Compound; Space group; Case; Theory; Remark; Result; measured
orthorhombic RuCoIrSi₆; Imm2; -; PET-OMat-S (machine-learned potential); without LO-TO splitting; top zone-centre optical mode 433 cm⁻¹; -
PdAu3; I4/mmm; -; PBEsol; -; "density of states within about 0.2 eV of the Fermi energy 0.325 states/eV per atom; mean carrier speed at the Fermi energy 9.172 10⁵ m/s"; -
rhombohedral TiBiFe₂O₆; R3; -; MACE-MPA-0 (machine-learned potential); -; "elastic stiffness constant C44 20.99 GPa; Poisson's ratio (Voigt–Reuss–Hill average) 0.379; longitudinal sound speed in the polycrystalline material 5.136 km/s; transverse wave speed c_T in a polycrystalline solid 2.265 km/s; Debye temperature Θ_D from the average sound velocity 330.6 K"; -
NaH; Fm-3m; -1% biaxial strain in the (001) plane; LDA; -; atomic volume 13 Å³/atom; unstrained NaH (Fm-3m): volume = 14.53 Å³/atom (diffraction)
monoclinic PtNi₃Ge₂Si₂; Pm; ε_biax = +4.5% in the (001) plane; RPBE; -; density of states within about 0.2 eV of the Fermi energy 0.288 states/eV per atom; -
orthorhombic Sr₂ZrTiO₆; Amm2; -; rigid-ion Morse (force field); "doubtful; without LO-TO splitting"; top zone-centre optical mode 942 cm⁻¹; -
Al2AsSb; P3m1; -; GW (G0W0 from LDA); -; computed lowest direct bandgap 0.670 eV; -
tetragonal WPt₃; I4/mmm; -; EAM (force field); without LO-TO splitting; top zone-centre optical mode 154 cm⁻¹; -
trigonal ordered Mg₀.₅Zn₀.₅O; P3m1; -; r2SCAN; doubtful: it includes the strain energy of another functional's geometry; E − E(Cm) -0.70 meV per atom; -
tetragonal MgMnS₂; P-4m2; -; PBE; -; "transverse wave speed c_T in a polycrystalline solid 2.619 km/s; Debye temperature Θ_D from the average sound velocity 313.1 K"; -
tetragonal CO₂; P4₃2₁2; -; PBEsol; -; "minimum optical phonon frequency ω_min at the Γ point (imaginary modes negative) 159.3 cm⁻¹; average ε_∞ 3.309"; -
rhombohedral RbLaO₂; R-3m; -; PBEsol; -; harmonic mean of the directional hole effective masses 1.138 mₑ; -